DFT results

DFT-PBEsol run on ilmenite-type MgGeO₃, -1% strain applied along the [0001] axis (remark: without LO-TO splitting) finished: maximum zone-center phonon frequency (no LO-TO splitting) = 692 1/cm [measured: unstrained MgGeO3 (R-3): highest zone-centre phonon = 722 cm⁻¹ (powder, Raman and infrared spectroscopy)]
DFT-HSE06 run on tetragonal FeCo₂PdN [P4/mmm], under +3.38% shear between [110] and [001] (remark: doubtful: the differences between the cells may be largely numerical noise or rounding; without LO-TO splitting) finished: maximum zone-center phonon frequency (no LO-TO splitting) = 688 1/cm
BEEF-vdW run on VIr2Rh [P4/mmm], +1% biaxial strain in the (110) plane (remark: without LO-TO splitting) finished: maximum zone-center phonon frequency (no LO-TO splitting) = 207 1/cm
vdW-DF run on YHBrI [P63mc] (remark: without LO-TO splitting) finished: maximum zone-center phonon frequency (no LO-TO splitting) = 933 1/cm
DFT-r2SCAN run on monoclinic Rb₂BaSn₂Te₄ [C2/m] (remark: without LO-TO splitting) finished: maximum zone-center phonon frequency (no LO-TO splitting) = 160 1/cm
DFT-PBEsol run on Cd4Cu4S7Se [P3m1] (remark: without LO-TO splitting) finished: maximum zone-center phonon frequency (no LO-TO splitting) = 317 1/cm
DFT-r2SCAN run on tetragonal FeZn₂Cu [P4/mmm] (remark: without LO-TO splitting) finished: maximum zone-center phonon frequency (no LO-TO splitting) = 244 1/cm
DFT-HSE06 run on TaSnSe2 [P-6m2], -2.25% uniaxial strain along [1-100] (remark: without LO-TO splitting) finished: maximum zone-center phonon frequency (no LO-TO splitting) = 294 1/cm
DFT-PBEsol run on rhombohedral BeHg₃TeS₃ [R3m], -2.4% strain applied along the [1-100] axis (remark: without LO-TO splitting) finished: maximum zone-center phonon frequency (no LO-TO splitting) = 517 1/cm
r2SCAN+D4 run on 8H-SiC, P = 2 GPa (remark: without LO-TO splitting) finished: maximum zone-center phonon frequency (no LO-TO splitting) = 980 1/cm [measured: SiC (3-layer polytype, F-43m) at ambient pressure: highest zone-centre phonon = 795 cm⁻¹ (Raman)]
MACE-MPA-0 (machine-learned potential) run on cubic Ag₇Si [Fm-3m] (remark: without LO-TO splitting) finished: maximum zone-center phonon frequency (no LO-TO splitting) = 160 1/cm
SevenNet-l3i5 (machine-learned potential) run on rhombohedral SrRhCl₆ [R-3m] (remark: doubtful: it relaxed to a cell whose proportions differ from the given one's by over 8%; without LO-TO splitting) finished: maximum zone-center phonon frequency (no LO-TO splitting) = 295 1/cm
DFT-r2SCAN run on orthorhombic Ti₅Ga [Cmmm], +2% strain applied along the [001] axis (remark: without LO-TO splitting) finished: maximum zone-center phonon frequency (no LO-TO splitting) = 262 1/cm
DFT-PBEsol run on monoclinic ordered Ga₀.₄Al₀.₆Sb [Cm] (remark: without LO-TO splitting) finished: maximum zone-center phonon frequency (no LO-TO splitting) = 317 1/cm
DFT-r2SCAN run on tetragonal Fe₆ZnGe [P4/mmm] (remark: without LO-TO splitting) finished: maximum zone-center phonon frequency (no LO-TO splitting) = 308 1/cm
DFT-HSE06 run on orthorhombic V₅Pd [Cmmm] (remark: without LO-TO splitting) finished: maximum zone-center phonon frequency (no LO-TO splitting) = 304 1/cm